Calculated properties

We ran RPBE on the (01-11) Pt2Ga3 surface (space group P-3m1, trigonal) (slab: large) and found that its E_ads(O) from RPBE is 1.15 eV, its CO adsorption energy using the revised PBE functional of Hammer, Hansen and Nørskov is -0.63 eV and its RPBE-calculated ΔE_ads(O) − ΔE_ads(CO) is 1.78 eV.
When the (111) surface of Sr2CaAlO4F (space group P4/mbm) is calculated with DFT-r2SCAN, the surface formation energy is 1.15 J/m².
When Cs2GaNbSe5 (space group C2, monoclinic) is calculated with r²SCAN+rVV10, the formation energy from the elements is -1.16 eV/atom.
We ran r²SCAN+rVV10 on AgCuZnSnO4 (space group I-4, tetragonal) and found that its calculated density is 6.38 g/cc, its formation energy with respect to competing phases is 315 meV/atom, its E_coh is 4.02 eV/atom and its total density of states (TDOS) at E_F is 0.29 per eV per atom.
We ran DFT-r2SCAN on ThTc3B2 (space group P6/mmm, hexagonal) (remark: the magnetic order is undecided) and found that its magnetic moment is 0.00 μB per atom.
When Na5Au3Hf4O12 (space group P-62m, hexagonal) is calculated with DFT-HSE06, the calculated electronic band gap is 3.19 eV.
We ran HSE06, as a correction to r²SCAN+rVV10 on the (010) Rb2K4Mg3Si3Te6Se6 surface (space group C2, monoclinic) (remark: from the mean of two faces 0.7 eV apart; about 0.4 eV less on a face of like energy) and found that its HSE06 ionization potential is 5.01 eV and its EA (HSE06, most stable surface) is 2.24 eV.
When Li3As (space group P63/mmc, hexagonal) is calculated with DFT-r2SCAN, the mean atomic volume is 15.9 Å³ per atom. Experiment gives it a volume of 16.27 Å³/atom (diffraction).
When the (001) Ce2Ta2C3 surface (space group C2/m, monoclinic) is calculated with DFT-r2SCAN, the E_vac − E_F is 2.34 eV.
We ran DFT-r2SCAN on Nb29Se6S4 (space group C2/m, monoclinic) and found that its calculated density is 7.41 g/cc, its formation energy with respect to competing phases is 22 meV/atom, its E_coh is 5.99 eV/atom and its total density of states (TDOS) at E_F is 0.60 per eV per atom.
We ran DFT-PBEsol on the (11-20) Zr3Mo2Ga3B surface (space group P63/mcm, hexagonal) and found that its surface formation energy is 2.11 J/m².
When lithiated spinel LiVO2 (face: (3 1 0)) is calculated with r²SCAN, with faces that a learned potential relaxed and DFT didn't, the E_f (5 nm NP, from slabs relaxed by MLIP, not DFT) is -2.448 eV/atom.
We ran DFT-r2SCAN on the (001) AgCdAsS3 surface (space group P4322, tetragonal) and found that its E_vac − E_VBM is 5.14 eV.
We ran DFT-r2SCAN on CuMg2GaSe4 (space group I-42m, tetragonal) and found that its calculated electronic band gap is 1.43 eV.
When Ca5Zn3Ge4O16 (space group P-1) is calculated with DFT-r2SCAN, the magnetic moment is 0.00 μB per atom.
When AgCu5Ge5BO18 (space group P1, triclinic) is calculated with r²SCAN+U, the calculated E_g (direct) is 0.95 eV.
We ran DFT-HSE06 on NaCaGd3Bi2Te2O13 (space group C2/m, monoclinic) and found that its calculated E_g (direct) is 1.90 eV.
We ran r²SCANh on TlAgMgHgS4 (space group I-4, tetragonal) and found that its mean atomic volume is 24.8 Å³ per atom.
We ran DFT-r2SCAN on Ti2CoPd5 (space group Pmmm) and found that its largest atom-resolved magnetic moment is 1.53 Bohr magnetons, its spontaneous magnetization is 0.07 T, its abs(P(E_F)) is 82 % and its energy of the lowest non-ferromagnetic order relative to the ferromagnetic state is 11 meV per magnetic atom.
We ran DFT-r2SCAN on the (123) Sc3Ni2Ga9 surface (space group Immm, orthorhombic) (spin-unpolarized) and found that its surface formation energy is 1.17 J/m².
We ran DFT-r2SCAN on the (10-12) BaPtAl surface (space group P-6m2, hexagonal) and found that its surface formation energy is 0.62 J/m².
When Fe3Ni4 (space group I4/mmm) is calculated with DFT-r2SCAN, the formation energy from the elements is -0.03 eV/atom.
We ran a fit to the RPA's screening (on r²SCAN's bands) on Zn3Al2Sn3N8 (space group Pc, monoclinic) and found that its range-separation parameter μ is 1.37 Å⁻¹.
We ran DFT-r2SCAN on β-PbO2 (space group P42/mnm) and found that its calculated electronic band gap is 0.00 eV. In experiments on it, the optical gap is 1.7 eV (β).
We ran DD-r²SCANH with spin-orbit coupling on glaserite-type Tl2MoO4 and found that its calculated electronic band gap is 4.77 eV.
We ran DFT-HSE06 on Bi5Sb3O16 (space group P-1, triclinic) and found that its calculated E_g (direct) is 3.30 eV, its calculated band gap including spin-orbit coupling is 3.20 eV, its calculated density is 8.52 g/cc and its formation energy with respect to competing phases is 16 meV/atom.
We ran DD-r²SCANH on hexagonal Al4SiC4 and found that its DD-r2SCANH minimum direct gap minus fundamental gap is 0.72 eV.
When HgV2O6 (space group C2/m, monoclinic) is calculated with r²SCAN+rVV10, the B_0 is 91 GPa.
We ran DFT-r2SCAN on BiAlO4 (space group P-421m) and found that its formation energy from the elements is -1.85 eV/atom.
When Ti5V7Ge8C8 (space group P-3m1) is calculated with DFT-r2SCAN, the mean atomic volume is 12.4 Å³ per atom.
When KNbSe2 (space group Cm) is calculated with r²SCAN+rVV10, the formation energy from the elements is -1.17 eV/atom.
When brownmillerite-type Ca2Co2O5 (space group Pnma, orthorhombic) is calculated with r²SCAN+U, the spontaneous magnetization is 0.22 T, the abs(P(E_F)) is 81 % and the energy of the lowest non-ferromagnetic order relative to the ferromagnetic state is -38 meV per magnetic atom.